| formula | space group | system | measured | theory | remark | result |
|---|---|---|---|---|---|---|
| MgHgO2 | R-3m | uniaxial strain ε = +1% along [1-100] | - | HSE06 | - | theoretical band gap 3.23 eV |
| ZnPbSn2P3Sb | P1 | +1% biaxial strain in the (100) plane | - | PBEsol | - | energy relative to the unstrained cell 0.645 meV/atom; mean in-plane stress, positive in tension 0.374 GPa |
| Li2CrO2 | P-3m1 | - | - | PBEsol+U | not the ground state | volume 12.8 Å³/atom |
| Hf3N4 | Fd-3m | - | Hf3N4 (I-43d): volume = 10.75 Å³/atom (diffraction) | PBEsol | - | volume 13.0 Å³/atom |
| ZrSe2I2 | C2/m | (001)-plane biaxial strain: -1% | - | evGW@r2SCAN | - | theoretical smallest direct gap 2.589 eV |
| CaMgGe | F-43m | - | - | DD-r2SCANH | - | theoretical band gap 1.21 eV |
| Ca2N2F | C2/c | same cell size and shape as Ba2N2F | - | r²SCAN | - | mean distance to the nearest neighbour 1.948 Å; mean distance from the Ca site to its 8 nearest neighbours 2.789 Å |
| B-vanadia | C2/c | - | V2O5 (Pmmn): optical gap = 2.31 eV (powder, diffuse reflectance) | HSE06 | - | theoretical band gap 2.63 eV |
| InBiSb2Se2Te4 | Pm | - | - | LDA | doubtful: it includes the strain energy of another functional's geometry | formation energy -0.20 eV/atom |
| Ga4AlAs4N | P1 | - | - | PBEsol | - | hole mass (harmonic mean over directions) 0.120 m_e; shear modulus (Hill average) 48.46 GPa; Young's modulus (Hill average) 121.9 GPa; highest zone-centre vibration of the computed cell 608.4 cm⁻¹; energy of mixing from Ga4AlN5 and Ga4AlAs5 in the I-4 structure 78.70 meV/atom; Poisson's ratio (Hill average) 0.258 |
| MgSc3Mn2 | P4/mmm | - | - | HSE06 | doubtful: it relaxed to a cell whose proportions differ from the given one's by over 8% | formation energy -0.08 eV/atom |
| strontium aluminum niobate (Sr2AlNbO6) | I4/m | uniaxial strain ε = -2.4% along [110] | unstrained Sr(Al0.5Nb0.5)O3 (alloy, cubic): static permittivity = 17.3 | PBEsol | - | static dielectric constant 25.6 |
| Zn4Pb2Se4TeS | Cm | - | - | PBEsol | - | lowest optical phonon at the zone centre (negative if imaginary) 23.28 cm⁻¹ |
| In2AlAs2Sb | I-4m2 | - | - | r²SCAN | - | formation energy -0.37 eV/atom |
| ZnAl4As4S | R3m | (0001) in-plane biaxial strain of +2.4%, no out-of-plane cell relaxation | - | r²SCAN | - | mean distance to the nearest neighbour 2.435 Å; shortest distance from Al to its first shell of neighbours 2.295 Å; longest distance from Al to its first shell of neighbours 2.491 Å |
| Ag3AuSe2 | R-3c | - | Ag3AuSe2 (I4132): band gap = 0.9 eV (powder, diffuse reflectance) | ωB97X | - | theoretical band gap 5.28 eV |
| SiGeCl4 | Pmn2_1 | (100)-plane biaxial strain: +3% | - | LDA | without LO-TO splitting | highest zone-center phonon 606 cm-1 |
| WNi3Ga2 | P4/mmm | - | - | PBEsol | - | bulk modulus 209 GPa |
| Ga4AlPSb4 | R3m | - | - | r²SCAN | - | lattice constant a 4.254 Å; lattice constant c 52.12 Å; density 5.026 g/cm³; mean distance to the nearest neighbour 2.566 Å |
| Ta3Pt4 | I4/mmm | - | - | r²SCAN | - | lattice constant a 3.365 Å; lattice constant c 20.37 Å; density 19.05 g/cm³; mean distance to the nearest neighbour 2.719 Å |
| Hf4Te3Se | C2 | - | - | PET-OMat-S (machine-learned potential) | - | bulk modulus 114 GPa |
| MgZn2Hg3Se4Te2 | Cm | - | - | SevenNet-l3i5 (machine-learned potential) | - | transverse speed of sound in a polycrystal 1.504 km/s; elastic Debye temperature 162.6 K |
| AlGaB2Sb3As | Pm | - | - | PBEsol | - | bulk modulus 75 GPa |
| RbK2LaCl6 | R3 | - | - | r²SCAN | - | theoretical band gap 5.31 eV |